First-principles data

| crystal | symmetry | system | experiment | theory | remark | calculated band gap [eV] |
|---|---|---|---|---|---|---|
| Zr3S2Se4 | P-3m1 | - | - | HSE06+D3(BJ) | - | 1.04 |
| Na2TlNbO4 | I-42m | -2% biaxial strain in the (001) plane | - | PBEsol0 | - | 5.11 |
| Mg2B2C | C2/m | - | - | HSE06 | doubtful | 0.00 |
| Li2In | I4/mmm | at the lattice parameters of Mg2In | - | HSE06 | - | 0.00 |
| Zr2InN | P63/mmc | +2% (11-20) biaxial strain, out-of-plane dimension fixed | - | r2SCAN+SOC | - | 0.00 |
| ScIrCo4 | F-43m | - | - | HISS | - | 0.00 |
| Pr2CoCu3B4 | C222 | - | - | HSE12s | - | 0.00 |
| BSe | R-3m | - | - | GW (G0W0@r2SCAN) | - | 3.14 |
| lithium azide (LiN3) | I4/mcm | - | - | HSE06 | - | 4.74 |
| Ta2CrRu | P4/mmm | - | - | HISS | - | 0.00 |
| A-lanthana | - | applied [1-100]–[0001] shear of +1.8% | unstrained La2O3 (P-3m1): band gap 5.5 eV | r2SCAN | - | 4.21 |
| Ta4Cu2Ni | Cmmm | - | - | HSE06 | - | 0.00 |
| yttrium(III) bromide (YBr3) | C2/m | - | - | r2SCAN+rVV10 | - | 4.08 |
| Mn3ZnC | Pm-3m | +2.4% (110) biaxial strain, out-of-plane dimension fixed | - | HSE06 | - | 0.00 |
| ZrTa2W | P4/mmm | - | - | r2SCAN | - | 0.00 |
| RuAl2 | I4/mmm | - | RuAl2 (Fddd): band gap 0.3 eV (polycrystal, 95% dense, Arrhenius fit of resistivity above 500 K) | r2SCAN+SOC | - | 0.00 |